DFT results

NiAg4Cu2 (I4/mmm)
functional: DFT-PBEsol
bulk modulus K: 125 GPa

AlLiCl4 (I-4, #82)
functional: SG4
average volume per atom: 30.5 Å3/atom
lab value: AlLiCl4 (P21/c): volume = 24.63 Å³/atom (diffraction)

InLu2 (P63/mmc, #194)
functional: DFT-r2SCAN
formation enthalpy: -0.43 eV/atom

Ni2Al3 (Immm, #71), -1% (100) biaxial strain
functional: PET-MAD-S 1.6 (machine-learned potential)
remark: without LO-TO splitting
maximum zone-center phonon frequency (no LO-TO splitting): 383 cm-1

W2Sr2BaO9 (R3m, #160)
functional: DFT-PBEsol
average volume per atom: 13.1 Å3/atom

GaPdZrMg (F-43m, #216)
functional: PET-OMat-S (machine-learned potential)
polycrystalline longitudinal elastic wave velocity vl: 4.732 km/s
isotropic aggregate VS: 2.358 km/s
Debye temperature from elastic constants: 300.8 K

B8P3As4Sb (Pm, #6)
functional: DFT-r2SCAN
remark: doubtful
mean electronic dielectric constant ε∞: 9.402
directionally averaged long-wavelength refractive index: 3.066

V6Al2C (Immm)
functional: vdW-DF3-opt1
average DOS within approximately ±0.2 eV of the Fermi level: 0.685 states/eV per atom